Computed values

YGa2Al2N5 (space group Cm), on the lattice of YSc2Al2N5 / GGA-PBE / mean distance to the nearest neighbour 2.038 Å / mean distance from the Ga site to its 6 nearest neighbours 2.239 Å
monoclinic Ge6S3SeTe2 (space group C2/m, No. 12) / r²SCAN / mean distance from the Ge site to its 6 nearest neighbours 2.851 Å
wurtzite AlN (space group P63mc) / LDA / calculated band gap 4.07 eV; vs lab value: band gap 6.28 eV (hexagonal, 0 K)
monoclinic Al3B3N5As (space group Cm, No. 8) / MACE-MPA-0 (machine-learned potential) / formation energy -0.67 eV/atom
hexagonal tantalum tungsten nitride (TaWN2) (space group P-6m2, No. 187) / GGA-PBEsol / density of states within about 0.2 eV of the Fermi level 0.414 states/eV per atom / mean Fermi velocity 5.648 10⁵ m/s
Ga3P2As (space group P3m1) / GFN1-xTB (tight binding) / shear modulus (Hill average) 35.35 GPa / Young's modulus (Hill average) 89.77 GPa / elastic constant C11 117.8 GPa / elastic constant C12 42.70 GPa / elastic constant C13 34.86 GPa / elastic constant C33 124.4 GPa
Mn2PI (space group P-6m2) / PET-OMat-S (machine-learned potential) (remark: not the ground state) / volume 19.3 Å³/atom
rhombohedral chromium aluminum oxide (CrAl3O6) (space group R3, No. 146), 6 GPa / SCAN / net magnetic moment 0.30 μB/atom
Ta4MnS8 (space group P63/mmc), +1.5% shear strain between [1-100] and [11-20] / GGA-PBEsol (remark: not the ground state) / density of states within about 0.4 eV of the Fermi level 0.383 states/eV per atom / spin polarisation near the Fermi level 25.22 % / largest spin moment on one atom 3.193 μB / energy relative to the unstrained cell 0.921 meV/atom / shear stress 1.158 GPa; vs lab value: unstrained Mn0.25TaS2 (alloy): ordered moment 4.2 μB (for Mn, 4.2 K)
TaMnRuAl (space group F-43m) / GGA-PBE / density of states within about 0.2 eV of the Fermi level 0.836 states/eV per atom / mean Fermi velocity 2.103 10⁵ m/s / spin polarisation near the Fermi level -89.23 % / largest spin moment on one atom 0.963 μB
GaNbTe4 (space group P2/m) / r2SCAN+D3(BJ) (remark: doubtful: it includes the strain energy of another functional's geometry) / formation energy -0.26 eV/atom
NaBH8O7 (space group P-1) / LDA (remark: doubtful: it includes the strain energy of another functional's geometry) / formation energy -1.50 eV/atom; vs lab value: formation enthalpy -2112 kJ/mol (triclinic, single crystal)
trigonal Hg2AsBr (space group P3m1, No. 156) / TPSS / density of states within about 0.2 eV of the Fermi level 0.274 states/eV per atom / mean Fermi velocity 6.863 10⁵ m/s
monoclinic zinc tin oxide (ZnSnO3) (space group C2/m, No. 12), uniaxial strain ∥ [010]: -1% / rigid-ion Morse (force field) / volume 12.1 Å³/atom
trigonal ZrSiC2 (space group P3m1, No. 156) / GGA-PBE / hole mass (harmonic mean over directions) 0.238 m_e
In4P2AsSb (space group P-4m2), at 2 GPa / GFN1-xTB (tight binding) / lowest optical phonon at the zone centre (negative if imaginary) -32.98 cm⁻¹
GaTe, sheet, on the lattice of GaSe / PBE0@PBE / calculated band gap 2.13 eV
monoclinic IrPdGeSi (space group Pm, No. 6), biaxially strained by +2.4% in the (100) plane / MACE-MPA-0 (machine-learned potential) / energy relative to the unstrained cell 14.21 meV/atom / mean in-plane stress, positive in tension 5.896 GPa
monoclinic GaAl3B2P6 (space group Cm, No. 8), biaxially strained by -1.5% in the (100) plane / GGA-PBE / hole mass (harmonic mean over directions) 0.385 m_e / energy relative to the unstrained cell 4.781 meV/atom / mean in-plane stress, positive in tension -2.960 GPa
cubic lead aluminum bismuth oxide (Pb2AlBiO6) (space group Fm-3m, No. 225), 6 GPa / SCAN / calculated band gap 0.83 eV
body-centered cubic Mo / LDA / volume 15.0 Å³/atom; vs lab value: volume 15.57 Å³/atom (diffraction)
hexagonal tantalum molybdenum arsenide (TaMo3As4) (space group P-6m2, No. 187) / PET-MAD-S 1.6 (machine-learned potential) / formation energy -0.35 eV/atom
hexagonal LaH2F (space group P6/mmm, No. 191), +2% axial strain along [11-20] at fixed cross-section / HSE06@PBE / calculated band gap 3.10 eV
Rb4CuPBr3 (space group P-6m2), at 2 GPa / revTPSS / net magnetic moment 0.02 μB/atom
NbW2Mo2Si10 (space group Fmmm), +1.6% biaxial strain in the (100) plane / GGA-PBEsol / longest distance from Mo to its first shell of neighbours 2.686 Å / strain normal to the (100) plane -0.526 %
tetragonal Hf2TiSiO8 (space group I-4m2, No. 119) / LAK / calculated band gap 4.45 eV
trigonal zirconium titanium nitride (Zr2TiN3) (space group P-3m1, No. 164), biaxially strained by -0.5% in the (0001) plane / GGA-PBEsol / density of states within about 0.2 eV of the Fermi level 0.340 states/eV per atom / energy relative to the unstrained cell 0.792 meV/atom / mean in-plane stress, positive in tension -2.270 GPa
Ba2S3 (space group I41md) / GGA-PBE / elastic constant C33 72.90 GPa / elastic constant C44 7.14 GPa / Poisson's ratio (Hill average) 0.331 / longitudinal speed of sound in a polycrystal 3.471 km/s / transverse speed of sound in a polycrystal 1.746 km/s / elastic Debye temperature 187.6 K
trigonal Al3P2As (space group P3m1, No. 156) / GW (G0W0 from PBE) / calculated band gap 2.01 eV
trigonal gallium aluminum phosphide (GaAl2P3) (space group P3m1, No. 156), in the unit cell of InAl2P3 / LDA / mean distance to the nearest neighbour 2.407 Å / mean distance from the Ga site to its 4 nearest neighbours 2.407 Å
rhombohedral lead zinc sulfide (PbZn4S5) (space group R3m, No. 160) / GGA-PBEsol / hole mass (harmonic mean over directions) 0.546 m_e
monoclinic hafnium zirconium nitride (HfZr3N4) (space group C2/m, No. 12), uniaxial strain ∥ [010]: +0.8% / GGA-PBEsol / density of states within about 0.2 eV of the Fermi level 0.309 states/eV per atom / energy relative to the unstrained cell 0.844 meV/atom / uniaxial stress, positive in tension 2.929 GPa